Relaxed structures from a DFT study of Mg on Sb's site in Sb2S3 (Pnma)

They can include metastable forms and reference structures, such as a clean host or a free molecule. Learned potentials proposed many of the starting structures, and made any amorphous part.

A periodic cell (MgS36Sb23, charge -1), relaxed in r2SCAN+rVV10:
60
Lattice="0 0 -11.2231 0 -11.4668 0 -11.522 0 0" pbc="T T T"
Sb -9.649 -6.95 -10.63
Sb -1.871 -6.947 -10.615
Sb -5.757 -6.909 -10.384
S -9.64 -1.425 -10.156
S -1.941 -1.442 -10.151
S -5.789 -1.468 -10.149
S -9.711 -9.212 -9.606
S -1.804 -9.212 -9.608
S -5.762 -9.163 -9.418
Sb -7.717 -2.555 -8.899
Sb -3.858 -2.566 -8.891
Sb -0.02 -2.56 -8.902
S -11.517 -6.251 -8.8
S -3.826 -6.259 -8.718
S -7.686 -6.245 -8.719
S -7.697 -0.536 -7.38
S -3.853 -0.542 -7.379
S -0.012 -0.536 -7.373
Sb -3.818 -8.263 -7.208
Sb -11.505 -8.214 -7.223
Sb -7.677 -8.248 -7.224
S -9.606 -3.446 -6.596
S -5.768 -3.438 -6.618
S -1.921 -3.447 -6.6
S -5.74 -7.229 -5.917
S -1.891 -7.153 -5.931
S -9.597 -7.148 -5.929
Sb -9.614 -1.168 -5.624
Sb -5.778 -1.168 -5.624
Sb -1.934 -1.17 -5.625
Sb -11.514 -4.56 -4.836
Sb -7.678 -4.555 -4.849
Sb -3.833 -4.558 -4.849
S -7.713 -10.076 -4.547
S -3.834 -10.086 -4.543
S -0.012 -10.067 -4.532
S -7.681 -2.284 -3.875
S -3.852 -2.284 -3.88
S -0.004 -2.282 -3.863
Sb -5.777 -9.025 -3.275
Sb -9.629 -9.004 -3.211
Sb -1.921 -9.013 -3.218
S -9.585 -5.175 -3.094
S -5.755 -5.206 -3.099
S -1.926 -5.171 -3.096
S -5.763 -11.004 -1.743
S -9.693 -10.964 -1.648
S -1.834 -10.966 -1.638
Sb -5.747 -3.187 -1.575
Sb -9.571 -3.142 -1.58
Sb -1.919 -3.14 -1.577
S -11.517 -7.762 -1.154
S -7.678 -8.067 -1.029
S -3.846 -8.068 -1.021
S -7.665 -4.283 -0.319
S -3.819 -4.284 -0.321
S -11.503 -4.205 -0.307
Mg -11.52 -9.982 -0.108
Sb -7.766 -10.317 -0.009
Sb -3.763 -10.319 -0.004

A periodic cell (MgS36Sb23, charge +1), relaxed in r2SCAN+rVV10 with forces of up to 0.10 eV/Å left:
60
Lattice="0 0 -11.2231 0 -11.4668 0 -11.522 0 0" pbc="T T T"
Sb -3.573 -10.146 -11.007
Mg -10.979 -10.622 -10.899
Sb -5.741 -6.93 -10.528
Sb -1.914 -6.89 -10.418
Sb -9.586 -7.008 -10.296
S -9.819 -1.413 -10.255
S -5.834 -1.458 -10.199
S -1.968 -1.427 -10.232
S -1.856 -9.15 -9.352
S -5.657 -9.146 -9.398
S -9.609 -9.269 -9.343
Sb -0.104 -2.568 -8.928
Sb -7.729 -2.491 -8.874
Sb -3.894 -2.527 -8.929
S -7.76 -6.292 -8.724
S -3.766 -6.21 -8.691
S -11.473 -6.268 -8.61
S -7.79 -0.465 -7.421
S -3.902 -0.496 -7.438
S -0.077 -0.544 -7.417
Sb -3.889 -8.307 -7.314
Sb -11.378 -8.34 -7.189
Sb -7.642 -8.325 -7.089
S -5.873 -3.378 -6.764
S -9.667 -3.421 -6.653
S -1.989 -3.434 -6.668
S -5.742 -7.136 -5.979
S -9.548 -7.222 -5.86
S -1.869 -7.219 -5.908
Sb -2.016 -1.173 -5.674
Sb -5.846 -1.148 -5.682
Sb -9.686 -1.167 -5.649
Sb -7.742 -4.543 -4.886
Sb -3.895 -4.539 -4.884
Sb -0.038 -4.527 -4.924
S -3.832 -10.09 -4.596
S -7.682 -9.985 -4.554
S -0.025 -10.059 -4.524
S -3.947 -2.259 -3.954
S -7.733 -2.271 -3.918
S -0.069 -2.274 -3.919
Sb -1.946 -8.652 -3.748
Sb -5.735 -8.969 -3.302
Sb -9.642 -8.996 -3.154
S -9.648 -5.204 -3.171
S -2.005 -5.172 -3.176
S -5.811 -5.194 -3.147
S -5.632 -10.977 -1.805
S -9.455 -11.045 -1.729
Sb -9.653 -3.196 -1.626
Sb -5.825 -3.202 -1.587
Sb -1.958 -3.2 -1.571
S -1.329 -10.279 -1.299
S -0.306 -8.464 -1.127
S -7.596 -8.065 -0.965
S -3.805 -7.94 -0.883
S -0.046 -4.352 -0.388
S -7.745 -4.302 -0.347
S -3.868 -4.313 -0.334
Sb -7.493 -10.412 -0.186

A periodic cell (MgS36Sb23, atomic moments summing to 0.5 μB), relaxed in r2SCAN+rVV10 with forces of up to 0.13 eV/Å left:
60
Lattice="0 0 -11.2231 0 -11.4668 0 -11.522 0 0" pbc="T T T"
Mg -10.897 -10.619 -11.022
Sb -3.512 -10.187 -10.972
Sb -5.749 -6.97 -10.579
Sb -1.88 -6.913 -10.365
Sb -9.632 -7.02 -10.271
S -9.853 -1.387 -10.271
S -5.819 -1.489 -10.17
S -1.984 -1.454 -10.183
S -9.61 -9.297 -9.393
S -1.858 -9.179 -9.317
S -5.654 -9.118 -9.334
Sb -3.914 -2.579 -8.901
Sb -0.082 -2.573 -8.943
S -7.798 -6.282 -8.755
Sb -7.704 -2.492 -8.812
S -3.705 -6.179 -8.688
S -11.484 -6.322 -8.581
Sb -3.902 -8.288 -7.379
S -0.076 -0.555 -7.398
S -3.896 -0.523 -7.441
S -7.801 -0.433 -7.438
Sb -7.655 -8.308 -7.104
Sb -11.354 -8.415 -7.023
S -5.917 -3.366 -6.808
S -9.652 -3.423 -6.613
S -1.98 -3.438 -6.631
S -5.757 -7.122 -6.019
S -1.868 -7.192 -5.899
S -9.54 -7.165 -5.84
Sb -5.875 -1.152 -5.682
Sb -2.033 -1.163 -5.662
Sb -9.734 -1.104 -5.629
Sb -7.753 -4.545 -4.859
Sb -0.018 -4.492 -4.943
Sb -3.86 -4.604 -4.79
S -11.412 -10.071 -4.64
S -3.877 -10.112 -4.629
S -7.682 -9.973 -4.639
S -3.97 -2.277 -3.962
S -7.696 -2.281 -3.889
S -0.054 -2.242 -3.914
Sb -2.249 -8.439 -3.763
Sb -5.74 -8.987 -3.386
Sb -9.689 -9.018 -3.265
S -9.637 -5.178 -3.15
S -5.788 -5.223 -3.089
S -1.981 -5.113 -3.125
S -9.389 -11.054 -1.794
S -5.641 -10.972 -1.841
Sb -9.631 -3.169 -1.6
Sb -5.812 -3.193 -1.588
Sb -1.961 -3.111 -1.529
S -1.348 -10.41 -1.3
S -0.339 -8.579 -1.192
S -7.551 -8.05 -0.951
S -3.801 -7.989 -0.847
S -0.058 -4.305 -0.396
S -7.733 -4.287 -0.336
S -3.834 -4.279 -0.324
Sb -7.482 -10.417 -0.224

A periodic cell (MgS36Sb23, charge -1), relaxed in r2SCAN+rVV10:
60
Lattice="0 0 -11.2231 0 -11.4668 0 -11.522 0 0" pbc="T T T"
Sb -5.773 -6.937 -10.496
Sb -1.875 -6.905 -10.394
Sb -9.689 -6.926 -10.35
S -9.616 -1.467 -10.182
S -5.788 -1.456 -10.166
S -1.942 -1.453 -10.181
S -5.754 -9.226 -9.573
S -1.924 -9.202 -9.486
S -9.663 -9.177 -9.376
Sb -7.694 -2.575 -8.91
Sb -3.858 -2.561 -8.916
Sb -0.012 -2.568 -8.93
S -7.639 -6.26 -8.702
S -3.867 -6.268 -8.717
S -0.045 -6.302 -8.683
S -7.697 -0.55 -7.396
S -3.841 -0.546 -7.395
S -0.009 -0.548 -7.407
Sb -7.664 -8.246 -7.123
Sb -3.848 -8.247 -7.115
Mg -11.484 -8.11 -6.92
S -9.606 -3.456 -6.613
S -1.913 -3.458 -6.615
S -5.761 -3.445 -6.637
S -5.736 -7.157 -5.86
S -9.454 -7.173 -5.847
S -2.027 -7.199 -5.843
Sb -9.604 -1.171 -5.645
Sb -5.777 -1.193 -5.626
Sb -1.938 -1.177 -5.65
Sb -11.506 -4.561 -4.857
Sb -7.681 -4.591 -4.864
Sb -3.82 -4.592 -4.857
S -11.513 -9.882 -4.818
S -7.686 -10.059 -4.571
S -3.865 -10.069 -4.541
S -7.679 -2.294 -3.894
S -3.846 -2.297 -3.887
S 0 -2.296 -3.874
Sb -9.585 -8.917 -3.381
Sb -1.94 -8.909 -3.403
Sb -5.777 -8.959 -3.214
S -9.589 -5.191 -3.105
S -5.752 -5.212 -3.091
S -1.913 -5.194 -3.103
S -9.646 -10.952 -1.841
S -5.793 -11.007 -1.764
S -1.858 -10.942 -1.831
Sb -9.576 -3.167 -1.582
Sb -5.745 -3.191 -1.584
Sb -1.908 -3.162 -1.592
S -3.841 -8.059 -1.083
S -7.714 -8.055 -1.049
S -11.504 -7.994 -0.981
S -11.499 -4.266 -0.344
S -7.658 -4.288 -0.323
S -3.814 -4.281 -0.324
Sb -11.52 -10.284 -0.068
Sb -7.689 -10.304 -0.048
Sb -3.789 -10.281 -0.02

A periodic cell (MgS36Sb23, charge +1), relaxed in r2SCAN+rVV10 with forces of up to 0.15 eV/Å left:
60
Lattice="0 0 -11.2231 0 -11.4668 0 -11.522 0 0" pbc="T T T"
Sb -3.888 -10.274 -11.178
Sb -1.974 -6.854 -10.549
Sb -5.907 -6.857 -10.434
Sb -9.668 -7.038 -10.216
S -9.609 -1.45 -10.184
S -5.793 -1.422 -10.184
S -1.947 -1.398 -10.194
S -2.007 -9.156 -9.573
S -5.653 -9.158 -9.469
S -9.831 -9.214 -9.13
Sb -7.697 -2.545 -8.906
Sb -3.853 -2.479 -8.901
Sb -0.029 -2.478 -8.898
S -3.903 -6.187 -8.789
S -7.626 -6.284 -8.633
S -0.505 -6.135 -8.453
Sb -3.761 -8.275 -7.504
S -7.688 -0.542 -7.373
S -3.861 -0.473 -7.365
S -0.007 -0.445 -7.352
Sb -7.532 -8.355 -7.047
Mg -11.091 -8.894 -6.918
S -1.298 -7.132 -6.821
S -9.61 -3.437 -6.641
S -5.75 -3.433 -6.614
S -1.908 -3.364 -6.631
S -9.421 -7.299 -5.905
S -5.607 -7.22 -5.915
Sb -9.6 -1.194 -5.595
Sb -5.793 -1.171 -5.625
Sb -1.944 -1.138 -5.592
Sb -7.696 -4.57 -4.88
Sb -11.516 -4.545 -4.879
Sb -3.857 -4.541 -4.882
S -11.47 -9.966 -4.662
S -7.675 -10.083 -4.612
S -3.857 -9.932 -4.454
S -7.696 -2.302 -3.873
S -3.833 -2.295 -3.863
S -0.009 -2.289 -3.872
Sb -9.584 -8.831 -3.506
Sb -5.808 -8.832 -3.385
Sb -2 -8.868 -3.059
S -1.904 -5.252 -3.134
S -9.607 -5.224 -3.13
S -5.744 -5.187 -3.139
S -1.855 -10.965 -1.783
S -9.619 -10.929 -1.808
S -5.909 -10.865 -1.758
Sb -1.894 -3.26 -1.573
Sb -9.596 -3.24 -1.563
Sb -5.76 -3.189 -1.578
S -3.844 -8.083 -1.168
S -11.502 -8.028 -0.943
S -7.912 -7.957 -0.724
S -11.506 -4.341 -0.262
S -7.654 -4.328 -0.311
S -3.835 -4.296 -0.317
Sb -7.771 -10.386 -0.126
Sb -0.008 -10.328 -0.035

A periodic cell (MgS36Sb23, charge -1), relaxed in r2SCAN+rVV10:
60
Lattice="0 0 -11.2231 0 -11.4668 0 -11.522 0 0" pbc="T T T"
Sb -5.766 -6.973 -10.51
Sb -9.673 -6.951 -10.369
Sb -1.861 -6.942 -10.372
S -9.625 -1.464 -10.176
S -5.787 -1.458 -10.164
S -1.947 -1.459 -10.175
S -5.771 -9.252 -9.581
S -9.625 -9.242 -9.477
S -1.927 -9.239 -9.483
Sb -7.7 -2.574 -8.909
Sb -3.864 -2.571 -8.916
Sb -0.021 -2.571 -8.921
S -0.015 -6.386 -8.664
S -7.664 -6.287 -8.723
S -3.875 -6.282 -8.728
S -7.698 -0.55 -7.392
S -3.848 -0.552 -7.391
S -0.011 -0.549 -7.402
Sb -7.665 -8.264 -7.118
Sb -3.859 -8.257 -7.119
Mg -0.005 -8.052 -6.761
S -9.61 -3.459 -6.612
S -5.767 -3.45 -6.635
S -1.917 -3.459 -6.61
S -5.758 -7.155 -5.889
S -9.427 -7.157 -5.833
S -2.096 -7.146 -5.829
Sb -9.599 -1.18 -5.646
Sb -5.773 -1.202 -5.626
Sb -1.944 -1.18 -5.647
Sb -11.516 -4.557 -4.855
Sb -7.683 -4.573 -4.858
Sb -3.826 -4.571 -4.853
S -0.02 -9.863 -4.83
S -7.702 -10.063 -4.573
S -3.871 -10.067 -4.572
S -7.682 -2.287 -3.88
S -3.851 -2.282 -3.877
S -0.005 -2.296 -3.871
Sb -9.597 -8.916 -3.364
Sb -1.972 -8.916 -3.372
Sb -5.785 -8.979 -3.23
S -9.595 -5.194 -3.105
S -5.756 -5.221 -3.092
S -1.919 -5.194 -3.105
S -9.664 -10.971 -1.857
S -1.883 -10.967 -1.853
S -5.783 -11.016 -1.79
Sb -9.579 -3.178 -1.577
Sb -5.746 -3.204 -1.584
Sb -1.912 -3.174 -1.581
S -7.707 -8.078 -1.074
S -3.848 -8.076 -1.081
S -0.013 -8.025 -1.006
S -11.505 -4.285 -0.335
S -7.662 -4.302 -0.318
S -3.819 -4.297 -0.318
Sb -0.014 -10.299 -0.067
Sb -7.737 -10.315 -0.041
Sb -3.818 -10.31 -0.037

A periodic cell (MgS36Sb23, charge -1), relaxed in r2SCAN+rVV10:
60
Lattice="0 0 -11.2231 0 -11.4668 0 -11.522 0 0" pbc="T T T"
Sb -5.735 -6.915 -10.498
Sb -1.829 -6.85 -10.362
Sb -9.638 -6.864 -10.328
S -9.616 -1.43 -10.191
S -5.785 -1.427 -10.173
S -1.942 -1.426 -10.189
S -5.727 -9.185 -9.543
S -1.849 -9.135 -9.412
S -9.665 -9.119 -9.335
Sb -0.015 -2.542 -8.953
Sb -7.698 -2.545 -8.928
Sb -3.859 -2.543 -8.928
S -11.513 -6.196 -8.675
S -7.623 -6.221 -8.68
S -3.833 -6.222 -8.697
S -7.696 -0.529 -7.397
S -3.839 -0.527 -7.402
S -0.005 -0.526 -7.411
Sb -7.625 -8.225 -7.122
Sb -3.809 -8.221 -7.132
Mg -11.46 -8.07 -7.016
S -5.759 -3.431 -6.651
S -9.605 -3.441 -6.625
S -1.913 -3.437 -6.63
S -9.443 -7.183 -5.853
S -1.973 -7.202 -5.861
S -5.707 -7.134 -5.854
Sb -1.93 -1.16 -5.668
Sb -9.604 -1.164 -5.65
Sb -5.775 -1.184 -5.639
Sb -7.724 -4.566 -4.888
Sb -3.86 -4.563 -4.868
Sb -0.025 -4.55 -4.877
S -11.496 -9.898 -4.777
S -3.845 -10.052 -4.524
S -7.657 -10.046 -4.538
S -7.682 -2.275 -3.904
S -3.852 -2.276 -3.895
S -0.004 -2.284 -3.888
Sb -9.581 -8.894 -3.366
Sb -1.906 -8.892 -3.386
Sb -5.751 -8.93 -3.231
S -9.595 -5.175 -3.122
S -5.758 -5.196 -3.106
S -1.92 -5.168 -3.117
S -9.611 -10.916 -1.801
S -1.842 -10.908 -1.79
S -5.754 -10.957 -1.724
Sb -5.747 -3.181 -1.604
Sb -9.566 -3.147 -1.608
Sb -1.909 -3.137 -1.606
S -11.485 -7.957 -0.971
S -7.674 -8.01 -1.018
S -3.806 -8.007 -1.035
S -11.496 -4.235 -0.359
S -7.661 -4.274 -0.333
S -3.815 -4.263 -0.335
Sb -7.66 -10.255 -0.025
Sb -11.481 -10.22 -0.015
Sb -3.761 -10.239 -0.004

A periodic cell (MgS72Sb47, charge -1), relaxed in r2SCAN+rVV10:
120
Lattice="0 11.4668 -11.2231 0 -11.4668 -11.2231 -11.522 0 -11.2231" pbc="T T T"
Sb -9.599 -1.147 -28.088
S -7.611 1.444 -26.997
S -7.682 -2.272 -26.322
Sb -9.563 2.622 -25.895
S -9.608 -5.194 -25.547
S -9.597 6.274 -25.539
S -9.638 0.54 -24.351
S -5.727 0.51 -24.194
Sb -9.606 -3.172 -24.023
Sb -5.775 -3.183 -24.025
S -7.688 3.447 -23.525
S -7.694 -4.277 -22.751
S -7.677 7.195 -22.764
Sb -7.718 1.192 -22.517
Sb -3.844 1.184 -22.4
Sb -9.612 4.552 -21.749
Sb -5.74 4.557 -21.706
Sb -9.673 -6.878 -21.497
S -1.926 -1.458 -21.38
S -9.607 -1.423 -21.403
S -5.773 -1.434 -21.382
S -9.6 10.007 -21.381
S -9.612 2.302 -20.763
S -5.828 2.279 -20.756
S -9.646 -9.155 -20.539
S -1.889 2.313 -20.542
Sb -7.689 -2.53 -20.139
Sb -3.849 -2.542 -20.108
Sb -7.675 8.923 -20.109
S -3.829 -6.243 -19.963
S -7.7 5.222 -19.968
S -7.624 -6.256 -19.886
S -3.906 5.214 -19.886
S -7.701 -0.516 -18.601
S -3.848 -0.507 -18.609
S -0.002 -0.515 -18.621
S -7.677 10.958 -18.609
Sb -7.739 3.234 -18.424
Sb -7.61 -8.271 -18.32
Sb -3.924 3.2 -18.321
Mg -0.007 3.359 -18.13
S -9.611 -3.453 -17.823
S -5.765 -3.424 -17.847
S -1.923 -3.412 -17.846
S -5.763 8.043 -17.846
S -9.603 8.055 -17.847
S -1.885 -7.149 -17.156
S -9.645 4.319 -17.159
S -9.43 -7.196 -17.073
S -5.663 -7.15 -17.108
S -5.87 4.317 -17.107
S -2.104 4.275 -17.074
Sb -1.924 -1.147 -16.862
Sb -9.603 -1.172 -16.85
Sb -5.771 -1.168 -16.849
Sb -5.753 10.299 -16.847
Sb -7.705 -4.563 -16.076
Sb -3.856 -4.547 -16.072
Sb -0.003 -4.538 -16.064
S -0.005 1.64 -16.072
Sb -7.673 6.919 -16.073
Sb -3.826 6.903 -16.076
S -7.749 1.44 -15.75
S -3.926 1.445 -15.771
S -3.784 -10.029 -15.745
S -7.677 -2.285 -15.087
S -3.845 -2.273 -15.097
S -0.002 -2.266 -15.09
S -3.848 9.182 -15.085
Sb -1.971 2.62 -14.671
Sb -5.692 -8.925 -14.46
Sb -5.846 2.544 -14.461
Sb -1.894 -8.96 -14.446
Sb -9.639 2.507 -14.447
S -5.746 -5.204 -14.313
S -1.921 -5.193 -14.325
S -5.784 6.261 -14.313
S -1.933 6.274 -14.316
S -1.895 0.546 -13.123
S -5.813 0.512 -12.971
S -1.89 -10.938 -12.904
S -9.638 0.528 -12.907
Sb -9.599 -3.161 -12.795
Sb -5.757 -3.182 -12.802
Sb -1.923 -3.171 -12.801
Sb -1.934 8.306 -12.796
S -3.843 3.446 -12.304
S -0.006 3.482 -12.296
S -3.821 -8.037 -12.187
S -7.71 3.434 -12.183
S -0.004 -8.003 -12.101
S -0.004 7.198 -11.552
S -3.833 -4.275 -11.53
S -0.003 -4.266 -11.54
S -3.852 7.197 -11.541
Sb -0.003 1.167 -11.426
Sb -3.819 1.197 -11.286
Sb -7.69 1.184 -11.183
Sb -0.003 -10.244 -11.08
Sb -5.793 4.557 -10.482
Sb -1.923 4.557 -10.523
Sb -1.86 -6.873 -10.273
S -5.755 -1.433 -10.159
S -1.92 -1.422 -10.181
S -5.705 2.28 -9.529
S -1.921 2.3 -9.545
Sb -3.836 -2.531 -8.917
Sb -0.001 -2.529 -8.931
Sb -0.001 8.912 -8.893
S -0.006 5.214 -8.766
S -0.006 -6.24 -8.597
S -3.825 -0.516 -7.379
S -0.002 -0.524 -7.377
Sb -3.793 3.234 -7.2
Sb -0.004 3.218 -7.225
S -1.919 -3.453 -6.6
Sb -1.921 -1.172 -5.627
Sb -0.004 -4.561 -4.857
S -0.003 1.419 -4.53
S -0.003 -2.306 -3.863

A periodic cell (MgS72Sb47, charge +1), relaxed in r2SCAN+rVV10:
120
Lattice="0 11.4668 -11.2231 0 -11.4668 -11.2231 -11.522 0 -11.2231" pbc="T T T"
S -11.503 -0.451 -29.813
Mg -11.09 2.635 -29.411
Sb -9.567 -1.168 -28.036
Sb -11.508 -4.52 -27.307
S -11.424 1.517 -27.173
S -7.585 1.41 -27.059
S -7.678 -2.303 -26.317
S -11.504 -2.248 -26.321
Sb -9.534 2.64 -26.012
S -9.614 -5.22 -25.563
S -9.574 6.239 -25.562
S -9.577 0.524 -24.334
S -5.76 0.466 -24.259
Sb -9.593 -3.239 -23.981
Sb -5.752 -3.232 -24.023
S -7.649 3.407 -23.46
S -11.479 -7.993 -23.289
S -11.509 7.174 -22.759
S -7.655 7.191 -22.774
S -7.671 -4.343 -22.748
Sb -11.514 1.138 -22.569
Sb -7.769 1.07 -22.637
Sb -11.504 -10.31 -22.456
Sb -3.824 1.169 -22.45
Sb -5.853 4.553 -21.781
Sb -9.629 4.533 -21.737
Sb -9.579 -7.036 -21.442
S -9.586 -1.465 -21.399
S -5.753 -1.455 -21.412
S -1.921 -1.417 -21.42
S -9.579 10.03 -21.402
S -9.656 2.254 -20.803
S -2.029 2.325 -20.707
S -5.725 2.328 -20.639
S -9.757 -9.202 -20.317
Sb -11.518 -2.541 -20.12
Sb -7.659 -2.548 -20.128
Sb -3.826 -2.497 -20.114
Sb -7.669 8.933 -20.137
Sb -11.517 8.99 -20.131
S -7.744 5.187 -20.003
S -3.954 5.281 -19.989
S -3.77 -6.267 -19.929
S -7.517 -6.308 -19.839
Sb -3.879 3.143 -18.779
S -11.513 -0.519 -18.603
S -7.674 -0.52 -18.618
S -3.838 -0.467 -18.604
S -7.638 10.936 -18.602
Sb -7.761 3.166 -18.454
Sb -7.463 -8.376 -18.23
S -1.362 4.315 -17.985
S -9.58 -3.46 -17.86
S -9.601 8.052 -17.861
S -5.729 -3.408 -17.842
S -1.902 -3.359 -17.835
S -5.745 8 -17.839
S -5.871 4.215 -17.222
S -9.664 4.303 -17.185
S -9.357 -7.286 -17.146
S -5.58 -7.145 -17.057
S -1.856 -7.143 -17.131
Sb -9.583 -1.195 -16.87
Sb -5.752 -1.144 -16.863
Sb -5.751 10.271 -16.86
Sb -1.896 -1.121 -16.808
Sb -11.502 -4.586 -16.098
Sb -7.65 -4.559 -16.077
Sb -3.817 -4.509 -16.062
Sb -7.687 6.901 -16.097
Sb -3.851 6.878 -16.12
S -11.515 1.426 -15.777
S -7.784 1.422 -15.843
S -3.943 1.573 -15.754
S -3.754 -10.022 -15.728
S -11.505 -2.331 -15.101
S -7.668 -2.291 -15.09
S -3.813 -2.241 -15.076
S -3.826 9.114 -15.098
Sb -5.881 2.683 -14.729
Sb -9.644 2.541 -14.551
Sb -1.886 -8.898 -14.489
Sb -5.686 -8.928 -14.446
S -5.76 6.233 -14.364
S -1.901 6.189 -14.361
S -5.721 -5.183 -14.316
S -1.897 -5.193 -14.322
Sb -2.023 2.614 -14.328
S -1.879 0.483 -13.136
S -1.856 -10.922 -12.952
S -9.619 0.549 -12.96
S -5.934 0.657 -13.005
Sb -9.596 -3.206 -12.824
Sb -1.894 -3.2 -12.771
Sb -5.752 -3.149 -12.81
Sb -1.911 8.219 -12.836
S -3.786 3.4 -12.419
S -3.877 -8.062 -12.293
S -0.027 3.413 -12.335
S -7.886 3.544 -11.939
S -3.829 7.152 -11.551
S -3.835 -4.258 -11.532
S 0 -4.335 -11.493
Sb -3.867 1.189 -11.279
Sb -7.638 1.153 -11.228
Sb -1.894 4.534 -10.546
Sb -1.967 -6.836 -10.429
Sb -5.748 4.617 -10.347
S -5.751 -1.417 -10.187
S -1.901 -1.424 -10.181
S -1.934 2.246 -9.609
S -5.63 2.255 -9.583
Sb -3.821 -2.514 -8.93
S -0.025 5.18 -8.777
S -0.514 -6.139 -8.371
S -3.824 -0.515 -7.376
Sb -0.003 3.182 -7.218
Sb -3.745 3.209 -7.129
S -1.909 -3.442 -6.634
Sb -1.908 -1.19 -5.636

A periodic cell (MgS72Sb47, charge -1), relaxed in r2SCAN+rVV10:
120
Lattice="0 11.4668 -11.2231 0 -11.4668 -11.2231 -11.522 0 -11.2231" pbc="T T T"
Sb -9.595 -1.157 -28.091
S -7.617 1.433 -27.003
S -7.68 -2.28 -26.327
Sb -9.56 2.609 -25.873
S -9.606 -5.201 -25.553
S -9.593 6.274 -25.536
S -9.634 0.531 -24.342
S -5.734 0.502 -24.205
Sb -9.609 -3.181 -24.025
Sb -5.78 -3.186 -24.024
S -7.69 3.439 -23.524
S -7.698 -4.284 -22.752
S -7.674 7.192 -22.764
Sb -7.704 1.184 -22.518
Sb -3.832 1.176 -22.405
Sb -9.606 4.547 -21.743
Sb -5.734 4.55 -21.706
Sb -9.668 -6.895 -21.523
S -1.926 -1.467 -21.384
S -9.609 -1.428 -21.402
S -5.775 -1.442 -21.384
S -9.595 9.999 -21.384
S -9.611 2.294 -20.761
S -5.82 2.272 -20.757
S -9.624 -9.181 -20.588
S -1.902 2.285 -20.584
Sb -11.521 -2.535 -20.152
Sb -3.85 -2.552 -20.11
Sb -7.69 -2.536 -20.138
Sb -11.52 8.902 -20.117
Sb -7.668 8.915 -20.11
S -3.83 -6.254 -19.969
S -7.698 5.214 -19.969
S -7.631 -6.264 -19.899
S -3.898 5.205 -19.897
S -7.703 -0.521 -18.602
S -3.851 -0.519 -18.61
S 0.001 -0.526 -18.622
S -7.674 10.949 -18.61
Sb -7.729 3.222 -18.426
Sb -7.608 -8.268 -18.317
Sb -3.917 3.2 -18.317
Mg -0.004 3.386 -18.065
S -9.601 8.045 -17.85
S -9.61 -3.453 -17.814
S -5.766 -3.43 -17.846
S -1.923 -3.422 -17.849
S -5.759 8.037 -17.844
S -1.888 -7.162 -17.16
S -9.64 4.306 -17.161
S -9.414 -7.18 -17.06
S -5.664 -7.153 -17.116
S -5.865 4.318 -17.115
S -2.115 4.29 -17.062
Sb -1.925 -1.157 -16.867
Sb -9.603 -1.169 -16.848
Sb -5.773 -1.174 -16.847
Sb -5.75 10.294 -16.845
Sb -7.707 -4.563 -16.071
Sb -3.857 -4.555 -16.073
Sb -0.002 -4.549 -16.071
S -0.003 1.637 -16.059
Sb -7.668 6.912 -16.076
Sb -3.821 6.903 -16.069
S -3.792 -10.036 -15.761
S -7.739 1.432 -15.761
S -3.909 1.436 -15.777
S -7.678 -2.282 -15.084
S -3.844 -2.279 -15.103
S -0.002 -2.277 -15.098
S -3.849 9.184 -15.083
Sb -1.972 2.608 -14.646
Sb -1.899 -8.966 -14.464
Sb -5.7 -8.938 -14.469
Sb -9.636 2.502 -14.464
Sb -5.835 2.529 -14.466
S -5.743 -5.207 -14.313
S -1.919 -5.202 -14.329
S -5.783 6.259 -14.313
S -1.931 6.276 -14.312
S -1.889 0.53 -13.118
S -5.793 0.5 -12.983
S -1.898 -10.953 -12.929
S -9.629 0.515 -12.928
Sb -9.598 -3.163 -12.793
Sb -5.755 -3.184 -12.801
Sb -1.922 -3.181 -12.802
Sb -1.937 8.305 -12.791
S -3.839 3.437 -12.303
S -0.002 3.468 -12.292
S -3.824 -8.048 -12.199
S -7.706 3.42 -12.197
S -0.005 -8.021 -12.129
S -0.004 7.193 -11.553
S -3.832 -4.282 -11.53
S -0.003 -4.277 -11.54
S -3.857 7.192 -11.541
Sb -0.002 1.161 -11.409
Sb -3.826 1.183 -11.296
Sb -7.7 1.176 -11.182
Sb -0.005 -10.267 -11.117
Sb -5.79 4.548 -10.483
Sb -1.917 4.546 -10.519
Sb -1.857 -6.895 -10.296
S -5.745 -1.442 -10.161
S -1.912 -1.427 -10.179
S -5.706 2.271 -9.533
S -1.915 2.292 -9.539
Sb -3.829 -2.536 -8.917
S -0.004 5.206 -8.762
S -0.003 -6.29 -8.61
S -3.823 -0.522 -7.378
S -0.003 -0.529 -7.377
Sb -3.793 3.22 -7.203
Sb 0 3.202 -7.228
S -1.916 -3.453 -6.59
Sb -1.921 -1.17 -5.625
Sb -0.002 -4.558 -4.849
S -0.003 1.415 -4.543
S -0.002 -2.303 -3.857
